Calculated properties

formula & symmetry & theory & remark & ΔE_f [eV atom⁻¹] & lab value \\
\hline
antifluorite lithium sulfide & Fm-3m, cubic & DFT-PBE & - & -1.36 & formation enthalpy = -441.4 kJ/mol (298 K) \\
orthorhombic heptachromium tricarbide & - & r2SCAN+D4 & - & 0.04 & formation enthalpy = -149.2 kJ/mol (298 K, adiabatic oxygen combustion calorimetry) \\
Rh2VSn & I4/mmm & DFT-PBEsol & - & -0.42 & - \\
delafossite LaCuO₂ & R-3m, rhombohedral & RPBE & - & -2.22 & - \\
Ba₄Ru₃O₁₀ & Cmce, orthorhombic & r2SCAN+rVV10 & - & -2.23 & - \\
B2 TiOs & - & optB88-vdW & - & -0.75 & - \\
iridium(III) sulfide & Pbcn, orthorhombic & r2SCAN-L & - & -0.46 & formation enthalpy = -234 kJ/mol \\
Cs2AgBiCl6 double perovskite & Fm-3m & LAK & - & -1.70 & - \\
rhombohedral chromium tribromide & - & r2SCAN+D3 & D3 may have made this false & -1.09 & formation enthalpy = -432.6 kJ/mol (298.15 K) \\
NaMnF3 & Pnma & r2SCAN0 & - & -3.13 & - \\
BaAg₂SnS₄ & I222, orthorhombic & r2SCANh & - & -0.96 & - \\
cobalt diphosphide & P2₁/c, monoclinic & HSE06+D3 & - & -0.57 & - \\
LaAu₂Ge₂ & I4/mmm, tetragonal & hybrid DFT (HSE06) & - & -0.66 & - \\
brannerite-type MgV2O6 & C2/m & r2SCAN+D4 & - & -2.71 & formation enthalpy = -2200 kJ/mol (298 K, Kubaschewski's thermochemical tables) \\
CaC2-type LuC2 & I4/mmm & PBE+D3 & - & -0.18 & formation enthalpy = -117 kJ/mol (298 K) \\
monoclinic dicopper tin trisulfide & - & rVV10 & - & -0.37 & formation enthalpy = -263.8 kJ/mol, or -0.4557 eV/atom (powder, measured enthalpy of 2CuS + SnS reaction) \\